With B1WC, we obtain for NiPtF6 (space group R-3) (+1.5% biaxial strain in the (10-10) plane, other dimensions held) a highest spin magnetic moment among all atomic sites of 1.763 μB.
With OFR2, we obtain for CdAu5Al (space group P4/mmm) an average volume per atom of 17.9 A^3/atom.
With PET-OMat-S+D3(BJ) (machine-learned potential), we obtain for K2AgSb (space group Cmcm) an average volume per atom of 32.9 A^3/atom. In the lab, K2AgSb (C2221) shows a volume of 33.97 Å³/atom (diffraction).
Calculations on Au2In3Sb (space group P-4m2) with r2SCAN yield a c-axis resistivity–mean free path product of 17.61 10⁻¹⁶ Ω m².
Calculations on TiPd2In (space group Fm-3m) with PBEsol yield a bulk modulus B of 163 GPa.
Calculations on Ti2Mo2C3 (space group C2/m) (using the Ti2Cr2C3 cell parameters) with MACE-MPA-0 (machine-learned potential) yield a lowest zone-centre optic mode frequency (negative when imaginary) of 177.7 1/cm.
Calculations on TaNb2MoP4 (space group Pmm2) with r2SCAN yield a resistivity ρ at 300 K of 43.7 uOhm cm.
With rVV10, we obtain for PtS2Cl2 (space group C2/m) (remark: without LO-TO splitting) a highest phonon wavenumber at q = 0 (without LO–TO splitting) of 414 1/cm.
With WC, we obtain for RbNa2BN2 (space group I4/mmm) (on the lattice of KNa2BN2) a calculated Eg of 2.30 eV.
Calculations on Ti5Ga (space group Cmmm) (under uniaxial strain of +2% in the [001] direction) with PBEsol yield an average volume per atom of 16.1 A^3/atom.
Calculations on anatase TiO2 (space group I41/amd) (-0.8% uniaxial strain along [001]) with PBEsol yield a lowest zone-centre optic mode frequency (negative when imaginary) of 131.4 1/cm.
Calculations on Cs3NaS (space group Pm-3m) with PBEsol yield a Hill shear modulus of 4.40 GPa, a VRH Young's modulus of 11.20 GPa, an elastic tensor component C11 of 20.56 GPa, an elastic tensor component C12 of 2.07 GPa and an elastic tensor component C44 of 2.54 GPa.